Simulation summary

Within PBEsol, ZrGe2O6 (P-31m) (+2.25% [11-20]/[0001] shear strain) (remark: without LO-TO splitting) is found to have a highest Γ-point phonon frequency of 747 cm-1. Ta4P4Te3Se (C2) was studied in PBEsol (remark: doubtful: it relaxed to a cell whose proportions differ from the given one's by over 8%), where its heat of formation equals -0.55 eV/atom. Ta6Cd3Ag (Amm2) was studied in WC, where its volume per atom equals 18.3 Å³ per atom. Within r²SCAN, Ca4CuAu3Ga2 (Cm) is found to have a volume per atom of 22.4 Å³ per atom. MgV2S6 (C2/m) (+1.5% (001) biaxial strain) was studied in r²SCAN, where its maximum distance from S to its first-shell neighbors equals 2.746 Å and its strain component in the direction normal to (001) equals -1.164 %. Within HSE12s, B5N4P (I-4) is found to have a calculated lowest direct band-gap energy E_dir of 4.968 eV. In the lab, CuI (F-43m) shows a volume of 29.08 Å³/atom (diffraction). marshite (copper monoiodide) was studied in PET-MAD-S 1.6 (machine-learned potential), where its volume per atom equals 27.2 Å³ per atom. Au3Al2RhS6 (C2/m) was studied in GW (G₀W₀@HSE06), where its calculated bandgap equals 2.62 eV.